Simulation summary

According to r2SCAN+rVV10, SrEuZr2O6 (R32) has a mass per unit volume of 6.25 g cm⁻³, a decomposition energy (negative if stable) of 12 meV/atom and an E_coh per atom of 6.97 eV per atom.
At the r2SCAN level, BeMnNb (Imma, #74) shows a mass per unit volume of 6.69 g cm⁻³, a decomposition energy (negative if stable) of 2 meV/atom, an E_coh per atom of 4.62 eV per atom and an electronic density of states at the Fermi level N(EF) of 0.45 per eV per atom.
At the r2SCAN+U level, MnO2 (P-3m1) shows a net magnetic moment μ of 0.5 μ_B/atom.
According to PBEsol, TcReB4 (Pmmn, #59) (compare: mixture) has a GGA-PBEsol atomic volume of 8.92 Å3/atom and an energy of formation ΔEf (GGA-PBEsol) of -0.477 eV per atom.
In the lab, BaIF (P4/nmm) shows a volume of 28.74 Å³/atom (diffraction). At the HSE06+D3 level, PbFCl-type barium fluoroiodide shows a cell volume per atom of 28 Å3/atom.
At the G0W0 with the Wannier-Mott model (from r2SCAN) level, Ga2BeS4 (I-4, #82) (remark: with the binding by the Wannier-Mott model) shows a computed optical band gap (G0W0-BSE) of 4.35 eV.
At the PBE level, ZnIr2Hf (Fm-3m, #225) shows a formation energy of -0.7 eV per atom.
According to r2SCANh, barium indium niobate (Ba2InNbO6) (Fm-3m, #225) has a net magnetic moment μ of 0.0 μ_B/atom.